## Ce2TaPO8 (Cm)
MACE-MPA-0 (machine-learned potential) results
cell volume per atom: 12.2 Å^3/atom

## RuNiSi4 (R-3m)
SevenNet-l3i5 (machine-learned potential) results
cell volume per atom: 14.3 Å^3/atom

## ordered Ge0.5Si0.5O2 (P-42_1m), at 2.5 gigapascals
PBEsol results
cell volume per atom: 8.6 Å^3/atom

## NbMnB2 (Amm2)
PBEsol results
cell volume per atom: 9.8 Å^3/atom

## Ga2AlN3 (R3)
r2SCAN results
cell volume per atom: 11.1 Å^3/atom

## MgZnGe2O6 (R3)
MACE-MPA-0 (machine-learned potential) results
cell volume per atom: 10.2 Å^3/atom

## YAl2 (Fd-3m), (001)-plane biaxial strain: +1%
PET-MAD-S 1.6 (machine-learned potential) results
cell volume per atom: 20.6 Å^3/atom

## ordered ZnSe0.5Te0.5 (P3m1), (10-10)-plane biaxial strain: -2%
PET-OMAD-S (machine-learned potential) results
cell volume per atom: 24.6 Å^3/atom

## ordered Zr0.5Ti0.5Se2 (I-4m2)
PBEsol results
cell volume per atom: 23.5 Å^3/atom
measured: Zr0.5Ti0.5Se2 (P2/m): volume 23.13 Å³/atom (diffraction)

## WReS3Te (P3m1)
PBE+D3(BJ) results
cell volume per atom: 19.1 Å^3/atom

## ordered CdS0.5Te0.5 (R3m), at 1 gigapascals
PBEsol results
cell volume per atom: 28.8 Å^3/atom

## θ-Al2O3 (C2/m), +0.8% biaxial strain in the (001) plane
CHGNet 0.3.0 (machine-learned potential) results
cell volume per atom: 9.8 Å^3/atom
measured: unstrained Al2O3 (C2/m): volume 9.37 Å³/atom (diffraction)